{"compound": "Ta7Co", "space_group": "Pm-3", "method": "SevenNet-0 (machine-learned potential)", "E_f [eV/atom]": 0.01}
{"compound": "Pb3Zn4S7", "space_group": "Cm", "method": "DFT-PBEsol", "E_f [eV/atom]": -0.57}
{"compound": "LiGeNO", "space_group": "Pmmn", "method": "DFT-PBEsol", "E_f [eV/atom]": -1.14}
{"compound": "WV2O6", "space_group": "C2", "method": "DFT-PBEsol", "remark": "not the ground state", "E_f [eV/atom]": -2.06}
{"compound": "MoAu8", "space_group": "I4/mmm", "method": "SevenNet-0 (machine-learned potential)", "E_f [eV/atom]": 0.09}
{"compound": "K2Au2ZrTe4", "space_group": "C2", "method": "DFT-PBEsol", "E_f [eV/atom]": -0.61}
{"compound": "InAl5AsSb5", "space_group": "P3m1", "method": "hybrid DFT (HSE06)", "remark": "doubtful: it includes the strain energy of another functional's geometry", "E_f [eV/atom]": -0.30}
{"compound": "Sc4RhPd2Ga", "space_group": "R-3m", "method": "DFT-PBEsol", "E_f [eV/atom]": -0.85}
{"compound": "Au3Ni4", "space_group": "C2/m", "system": "ferromagnetic configuration", "method": "TM", "remark": "doubtful: it includes the strain energy of another functional's geometry", "E_f [eV/atom]": 0.12}
{"compound": "Ag2Si3", "space_group": "P-3m1", "method": "hybrid DFT (HSE06)", "remark": "doubtful: it includes the strain energy of another functional's geometry", "E_f [eV/atom]": 0.47}
{"compound": "HfZr2C2", "space_group": "P3m1", "method": "PET-OMat-S (machine-learned potential)", "E_f [eV/atom]": -0.77}
{"compound": "Mn2Pt3Ni3", "space_group": "P1", "method": "DFT-PBEsol", "E_f [eV/atom]": -0.07}
{"compound": "MgLuAg2", "space_group": "P4/mmm", "method": "DFT-PBEsol", "E_f [eV/atom]": -0.27}
{"compound": "MnRu4Si3", "space_group": "I4/mmm", "method": "MACE-MPA-0 (machine-learned potential)", "E_f [eV/atom]": -0.59}
{"compound": "Li3AgI4", "space_group": "Pc", "method": "r2SCAN+D3(BJ)-ATM", "remark": "doubtful: it includes the strain energy of another functional's geometry", "E_f [eV/atom]": -1.29}
{"compound": "C6H18Si2Te", "space_group": "C2/c", "method": "r2SCAN+rVV10", "E_f [eV/atom]": -0.24}
{"compound": "CdHg7Te8", "space_group": "R3m", "method": "MACE-MPA-0 (machine-learned potential)", "E_f [eV/atom]": -0.23}
{"compound": "V3Si2C2N3", "space_group": "R3m", "method": "SevenNet-l3i5 (machine-learned potential)", "E_f [eV/atom]": -0.51}
{"compound": "CoIn4Cu5", "space_group": "P3m1", "method": "DFT (r2SCAN)", "E_f [eV/atom]": 0.30}
{"compound": "IrPdSi", "space_group": "P4/nmm", "method": "hybrid DFT (HSE06)", "remark": "doubtful: it includes the strain energy of another functional's geometry", "E_f [eV/atom]": -0.47}
{"compound": "Ti8V3CrIr4", "space_group": "Pm-3m", "method": "DFT-PBEsol", "E_f [eV/atom]": -0.55}
{"compound": "tetragonal TiRh", "measured": "TiRh (phase not stated): formation enthalpy = -143 kJ/mol (calorimetry at 1400 K, high-temperature mixing calorimetry)", "method": "PET-OMat-S (machine-learned potential)", "E_f [eV/atom]": -0.74}
{"compound": "SnSiGe2", "space_group": "Pmm2", "method": "DFT-PBEsol", "E_f [eV/atom]": 0.08}
{"compound": "SnMo2S2Se4", "space_group": "P3m1", "method": "hybrid DFT (HSE06)", "remark": "doubtful: it includes the strain energy of another functional's geometry", "E_f [eV/atom]": -0.34}
{"compound": "TiZnGa", "space_group": "P6_3/mmc", "method": "r2SCAN+D3(BJ)-ATM", "E_f [eV/atom]": -0.40}
{"compound": "Hf3O", "space_group": "R32", "method": "DFT-PBEsol", "remark": "doubtful", "E_f [eV/atom]": -1.47}
{"compound": "SrCu2GeSe4", "space_group": "I-42m", "method": "DFT (r2SCAN)", "E_f [eV/atom]": -0.77}
{"compound": "TaW3Cu2", "space_group": "Cmmm", "method": "MACE-MPA-0 (machine-learned potential)", "E_f [eV/atom]": 0.20}
{"compound": "Al4BP5", "space_group": "R3m", "method": "DFT-PBEsol", "E_f [eV/atom]": -0.38}
{"compound": "FeCo2Ga", "space_group": "Fm-3m", "measured": "formation enthalpy = -103.2 kJ/mol (powder, 298 K, high-temperature direct synthesis calorimetry)", "method": "PET-OMat-S (machine-learned potential)", "E_f [eV/atom]": -0.22}
{"compound": "Cr4Mg2CAs", "space_group": "P-3m1", "method": "DFT-PBEsol", "E_f [eV/atom]": 0.24}
{"compound": "LaFeSe3", "space_group": "Pnma", "system": "spins ferromagnetic", "method": "DFT-PBEsol", "E_f [eV/atom]": -1.07}